We ran GGA-PBEsol on monoclinic Ag7InO4 (P2/m, #10) and found that its atomic volume is 17.6 Å^3/atom.
We ran GGA-PBEsol on Zn3Bi2 (Pn-3m) (at 1.5 GPa) and found that its computed Eg is 0.00 eV.
We ran r2SCAN+D3(BJ)-ATM on trigonal AuAg2Cl3 (P-3m1, #164) (on the lattice of Ag2AuBr3) and found that its computed Eg (direct) is 0.723 eV.
When orthorhombic CrTaN2 (Pmm2, #25) (on the lattice of TaWN2) is calculated with GGA-PBE, the mean distance to the closest neighbouring atom is 2.201 Å and the ⟨d⟩ from the Cr site to its 6 NNs is 2.219 Å.
We ran SevenNet-l3i5 (machine-learned potential) on monoclinic NiPt5Ge2Si2 (Cm, #8) (-3% biaxial strain in the (001) plane) and found that its strain energy Es is 17.56 meV per atom and its average in-plane stress (tensile positive) is -6.310 GPa.
When orthorhombic FeMgF4 (Cmmm, #65) (-1.5% uniaxial strain along [001]) is calculated with rSCAN, the magnetic moment is 0.67 μ_B/atom.
When cubic Zr3SnGe4 (P-43m, #215) is calculated with MACE-MPA-0 (machine-learned potential), the E_form is 0.29 eV per atom.
We ran PET-OMat-S (machine-learned potential) on MoAg (P21/m) and found that its atomic volume is 16.7 Å^3/atom.
We ran GGA-PBEsol on AuSb2 (Fm-3m) and found that its average DOS within approximately ±0.2 eV of the Fermi level is 0.329 states/eV per atom, its ⟨vF⟩ is 11.19 10⁵ m/s, its elastic stiffness c11 is 93.96 GPa, its elastic stiffness c12 is 79.21 GPa and its elastic stiffness c44 is -8.06 GPa.
We ran optB86b-vdW on rhombohedral TiCo (R-3m, #166) and found that its E_form is -0.11 eV per atom. When TiCo (Pm-3m) is measured, the formation enthalpy is -82.6 kJ/mol (298 K, direct synthesis calorimetry).
When orthorhombic AuSbH4 (Cmmm, #65) (at 4.5 GPa) is calculated with r²SCAN, the average DOS within approximately ±0.2 eV of the Fermi level is 0.174 states/eV per atom.
We ran PBE+D3(BJ) on tetradymite-type Sb2SeTe2 (R-3m, #166) (-0.8% biaxial strain in the (0001) plane) (remark: without LO-TO splitting) and found that its ω_max(Γ) is 182 cm-1. In experiments on unstrained Sb2SeTe2 (rhombohedral tetradymite-type, R-3m), the highest zone-centre phonon is 168 cm⁻¹ (300 K, polarised micro-Raman).
When wurtzite aluminum monophosphide (P63mc, #186) (+3% uniaxial strain along [1-100]) is calculated with PET-OMat-S+D3(BJ) (machine-learned potential), the strain energy Es is 6.965 meV per atom and the uniaxial stress (tension positive) is 3.775 GPa.
We ran GFN1-xTB (tight binding) on orthorhombic Pb4SSe2Te (Pmm2, #25) and found that its bulk modulus B is 56 GPa.
We ran GGA-PBE on orthorhombic tridymite (silicon(IV) oxide) (C2221, #20) (+0.75% biaxial strain in the (001) plane) and found that its computed Eg (direct) is 5.614 eV. When unstrained SiO2 (P42/mnm) is measured, the optical gap is 8.75 eV (single crystal, 290 K, optical absorption threshold).
We ran GGA-PBEsol on monoclinic Sn2Ag3Ni3 (Pm, #6) (-0.8% uniaxial strain along [100]) and found that its atomic volume is 15.3 Å^3/atom.